Calculated properties

NbSnAsO6 (space group P312) by DFT-PBEsol -> volume 11.8 Å³ per atom
SrCP2 (space group R-3m) by DFT-PBEsol -> volume 29.8 Å³ per atom
TlLi3 (space group Fm-3m), biaxially strained by +1% in the (111) plane by hybrid DFT (HSE06) -> volume 18.7 Å³ per atom [experimental value: unstrained TlLi3 (Fm-3m): volume 18.55 Å³/atom (diffraction)]
Cd3SSeTe (space group Cm) by DFT (LDA) -> volume 28.3 Å³ per atom
D022 VPt3 (space group I4/mmm), +2% biaxial strain in the (100) plane by DFT (r2SCAN) -> volume 15.0 Å³ per atom [experimental value: unstrained VPt3 (I4/mmm): volume 14.58 Å³/atom (diffraction)]
RuNb2 (space group Fmmm) by DFT (r2SCAN) -> volume 16.5 Å³ per atom
MoW4Nb (space group C2/m) by vdW-DF2 -> volume 17.3 Å³ per atom
CoLaP (space group I41md), biaxially strained by -0.8% in the (001) plane by r²SCAN+SOC -> volume 18.6 Å³ per atom
C3H12GaN (space group R3m) by HSE06+D3 -> volume 9.3 Å³ per atom [experimental value: volume 9.78 Å³/atom (150 K, diffraction)]
Hf3Te2 (space group I4/mmm), +4.5% uniaxial strain along [100] by rev-vdW-DF2 -> volume 25.7 Å³ per atom
3R-silver indium oxide, [1-100] axis strained uniaxially by +2.4% by HSEsol -> volume 14.5 Å³ per atom [experimental value: unstrained AgInO2 (R-3m): volume 14.63 Å³/atom (diffraction)]
AcCsSe2 (space group P63/mmc), biaxially strained by -0.8% in the (11-20) plane by DFT (r2SCAN) -> volume 38.5 Å³ per atom
Al6N3PAs2 (space group P31m) by PET-OMAD-S (machine-learned potential) -> volume 15.6 Å³ per atom
MnAl2 (space group P4/mmm) by PET-OMat-S (machine-learned potential) -> volume 16.0 Å³ per atom
NiPt2Fe (space group Cmmm) by DFT-PBEsol -> volume 13.2 Å³ per atom
LaCuSi (space group P63/mmc) by MACE-MPA-0 (machine-learned potential) -> volume 21.7 Å³ per atom [experimental value: volume 21.41 Å³/atom (diffraction)]
Hg2STe (space group P3m1) by BEEF-vdW -> volume 33.0 Å³ per atom
IrLiRb2Br6 (space group P-3m1) by PET-OMAD-S (machine-learned potential) -> volume 29.8 Å³ per atom
magnesium antimonate (MgSb2O6) (space group C2/m) by SevenNet-l3i5 (machine-learned potential) -> volume 12.9 Å³ per atom [experimental value: MgSb2O6 (P42/mnm): volume 10.97 Å³/atom (diffraction)]
NiRhHg3Mg (space group C2/m), under 12 GPa pressure by mBEEF -> volume 17.9 Å³ per atom
Cd2Pb2SSe3 (space group Pm) by MACE-MPA-0 (machine-learned potential) -> volume 26.0 Å³ per atom
1T-HfSe2 (space group P-3m1), -0.8% uniaxial strain along [11-20] by r²SCAN+D3(BJ) -> volume 25.0 Å³ per atom
InCaN (space group P4/nmm) by DFT-PBEsol -> volume 17.9 Å³ per atom
Au2IrMg3 (space group P4/mmm) by PET-OMAD-S (machine-learned potential) -> volume 16.3 Å³ per atom
Mg4ZnO5 (space group Immm) by WC -> volume 9.6 Å³ per atom
L12 Pt3In (space group Pm-3m), +3.6% uniaxial strain along [001] by DFT (r2SCAN) -> volume 16.3 Å³ per atom [experimental value: unstrained Pt3In (Pm-3m): volume 15.86 Å³/atom (diffraction)]
InB3Sb2As2 (space group Cm) by DFT-PBEsol -> volume 18.7 Å³ per atom
Ba2Ag5BiSe3S3 (space group Cm) by BEEF-vdW -> volume 26.2 Å³ per atom
Al2NP (space group P3m1) by DFT (LDA) -> volume 14.7 Å³ per atom
SnMnSr2O6 (space group I4/m) by revM06 -> volume 12.1 Å³ per atom
NiK2Cl4 (space group P4/mmm) by DFT (LDA) -> volume 25.3 Å³ per atom
TaB2F8 (space group C2/m) by rVV10 -> volume 13.9 Å³ per atom